Compound, Symmetry, System, Method, Remark, Result, measured
sodium orthoantimonate, #13, -, DD-r²SCANH with spin-orbit coupling, -, DD-r2SCANH minimum direct gap minus fundamental gap 0.01 eV, -
iridium boride (Ir2B), #11, (100) surface, DFT (r2SCAN), -, E_vac − EF 5.3 eV, -
NaAgMoO4, Imma, (301) surface, DFT (r2SCAN), may be polar, surface energy σ 0.5 J m⁻², -
Zn9C8H12Cl18, #5, -, hybrid DFT (HSE06), -, calculated Eg 3.4 eV, -
Cu2NS4, #12, -, r²SCAN+rVV10, -, enthalpy of formation -0.1 eV atom⁻¹, -
barium iridium oxide (Ba2Ir3O9), #190, -, DFT (r2SCAN), -, calculated Eg 0.1 eV, -
indium gallium selenide (InGa3Se5), #156, -, hybrid DFT (HSE06), -, calculated smallest direct gap 1.35 eV; calculated band gap with SOC 1.25 eV, -
chromium carbide (Cr7C5), #63, -, DFT (r2SCAN), -, cell volume per atom 10 Å³/atom, -
monazite terbium phosphate, -, -, r²SCAN+rVV10, -, enthalpy of formation -3.3 eV atom⁻¹, "TbPO4 (I41/amd): formation enthalpy -1969 kJ/mol (powder, 298.15 K, oxide-melt solution calorimetry)"
zinc platinum oxide (Zn2PtO4), #13, (10-2) surface, DFT (r2SCAN), may be polar, surface energy σ 1.5 J m⁻², -
strontium lanthanum silicide (SrLa3Si4), #44, -, r²SCAN+rVV10, -, maximum local magnetic moment 0.16 μ_B; magnetization 0.00 T; absolute DOS spin polarization at EF 0.00 %; energy advantage of parallel spin alignment over the best alternative arrangement -7 meV per magnetic atom, -
BeTe, F-43m, interstitial H, the study of a defect in DD-RSH-CAM (with r²SCAN+rVV10's lattice and size correction), -, "donor level below the CBM (DD-RSH-CAM) 1.86 eV; defect acceptor level above the VBM (DD-RSH-CAM) 1.05 eV; distance of the deepest charge transition level from the closer band edge, calculated with DD-RSH-CAM 1.05 eV; DD-RSH-CAM formation energy of H_i⁺ at the VBM referenced to H2 gas 1.40 eV", -